DFT results

Formula & Symmetry & System & Theory & Remark & Calculated energy gap [eV] & measured \\
\hline
B2 MgSc & Pm-3m & (110) surface, 5.0 Å film & WC & - & 0.00 & - \\
(11$\bar{2}$0) lutetium surface & P6$_3$/mmc & t$_{film}$ = 8.6 Å & PBEsol & - & 0.00 & bulk Lu (P63/mmc): band gap 0 eV (a metal, no gap) \\
IrPtGe$_2$ & Pmc2$_1$ & - & LDA & - & 0.00 & - \\
hexagonal-diamond Ge & P63/mmc & (11-20) surface, 12.2 Å film, hydrogen-capped & RPBE & - & 0.95 & - \\
potassium tetrachloropalladate & P4/mmm & - & PBEsol & - & 1.50 & optical gap 1.83 eV (single crystal, 8 K, optical absorption) \\
L10 CoPt & - & - & LDA & - & 0.00 & CoPt (phase not stated): band gap 0 eV (metallic, no gap) \\
(0001) FeRu$_3$ surface & P6$_3$/mmc & t$_{film}$ = 10.4 Å & r²SCAN & doubtful & 0.00 & - \\
(100) ordered CdS$_{0.6}$Se$_{0.4}$ surface & I$\bar{4}$m2 & t$_{film}$ = 4.2 Å & PBEsol & - & 1.89 & - \\
germania & Pa$\bar{3}$ & - & HSE06@PBE & - & 2.15 & GeO2 (rutile, P42/mnm): band gap 4.6 eV (single crystal, spectroscopic ellipsometry) \\
tungsten dibromide dioxide & Pmma & sheet, thickness of 2 layers & rev-vdW-DF2 & - & 0.64 & - \\
(010) ordered WGe$_{0.5}$Si$_{1.5}$ surface & Amm2 & t$_{film}$ = 4.6 Å & r²SCAN & - & 0.00 & - \\
Zr3Sn3N8 & R-3m & - & PW91 & doubtful: so small a gap may close between the k-points & 0.06 & - \\